Calculated properties

compound  space group  case  functional  volume [Å³ per atom]  measured
CeAu₂In intermetallic  Fm3̄m  -  GGA-PBEsol  21.4  volume 22.28 Å³/atom (diffraction)
tin lead sulfide SnPb₅S₆  P3̄1m  -  HISS  26.6  -
Al₂In₃AsSb₄  R3m  -  HSE  31.3  -
Hg₃Te₂I₂  I2₁3  -  GGA-PBEsol  35.3  Hg3Te2I2 (C2/c): volume 34.77 Å³/atom (diffraction)
ZnAg  I41/amd  -  GGA-PBEsol  15.2  ZnAg (Pm-3m): volume 15.72 Å³/atom (diffraction)
LiCaRuGa₃ intermetallic  R3m  -  HSE  17.6  -
GaKGeSe₄  I4̄  -  r²SCAN  29.9  -
K2In2As2O  C2/m  -  r²SCAN  25.9  -
ordered Ge₀.₁Si₀.₉  I4̄  -  GFN1-xTB (tight binding)  22.2  -
InAlHg₄Sr₂Si₂  C2  -  rMS-RPBEl  24.3  -
calcium osmium platinum silicide CaOsPtSi₂  I4̄m2  -  optB86b-vdW  16.9  -
ordered W₀.₈Mo₀.₂  Fmmm  -  PET-OMAD-S (machine-learned potential)  15.6  -
theta-CuAl₂  I4/mcm  -  LDA  14.1  volume 14.96 Å³/atom (diffraction)
magnesium zinc cadmium telluride Mg₂ZnCdTe₄  Pm  under biaxial strain of -1.2% in the (001) plane  SevenNet-l3i5 (machine-learned potential)  33.4  -
Li2RaSiS4  I-42m  -  OFR2  22.2  -
yttrium hafnium oxide Y₂HfO₃  I4/mmm  -  rev-vdW-DF2  13.1  -